Calculated properties

compound, symmetry, system, functional, remark, volume [Å³ per atom], experiment
C40 TiSi2, P6222, -, CHGNet 0.3.0 (machine-learned potential), -, 14, TiSi2 (Fddd): volume 14.14 Å³/atom (diffraction)
RhIn2, Fddd, -, PBEsol, -, 19, -
Rn, "Im-3m, #229", -, PET-MAD-S 1.6+D3(BJ) (machine-learned potential), -, 69, -
Ti2LaNaO6, "R3, #146", -, r²SCAN, -, 12, -
TiNaS2, "P-3m1, #164", -, r2SCAN-L, -, 18, TiNaS2 (R-3m): volume 17.87 Å³/atom (diffraction)
ZnHg3S2Se2, "Cmm2, #35", -, PBEsol, -, 25, -
V2Pd3, I4/mmm, -1.5% uniaxial strain along [110], PET-MAD-S 1.6 (machine-learned potential), -, 14, -
Ni7PtB4, "Cmm2, #35", -, OFR2, -, 9, -
C9H10As2, "P21, #4", -, rVV10, -, 11, -
Nb3TaK4N8, "P-4, #81", -, r²SCAN, -, 18, -
InAu2BS4, "I-4, #82", -, PBEsol, -, 19, -
SnTiBa2O6, "P4/mmm, #123", uniaxial [001] strain of +1.5%, PBEsol, -, 13, -
AlInPAs, "P3m1, #156", -, PBEsol, -, 24, -
hcp Cd, -, at p = 4.5 GPa, rSCAN, "doubtful: the k-mesh, or the interpolation on it, may be too coarse", 20, Cd (P63/mmc) at ambient pressure: volume 21.59 Å³/atom (diffraction)
TlGdS2, "R-3m, #166", -, PBEsol, -, 26, -
HfCuPb, Pnma, -, r²SCAN, -, 19, -
UB2C, "R-3m, #166", -, MACE-MPA-0 (machine-learned potential), -, 11, -
SnTiN2H2, "P4mm, #99", -, MACE-MPA-0 (machine-learned potential), -, 11, -
Ru4OsCrTa6, "Immm, #71", at p = 1.5 GPa, PET-OMAD-S (machine-learned potential), -, 15, -
NaMg2Zn2Bi3, R-3m, -, r²SCAN, -, 28, -
ZnPd3V2, "P4/mmm, #123", -, PBEsol, -, 14, -
Cr5Ni, Cmmm, -, MEAM (force field), -, 12, -
HfSbTe4, "C2/m, #12", ordered C2/m structure with 67% unlike-atom pairs, rev-vdW-DF2, -, 31, -
Sr2AuO2I, R-3m, -, PBEsol, -, 24, -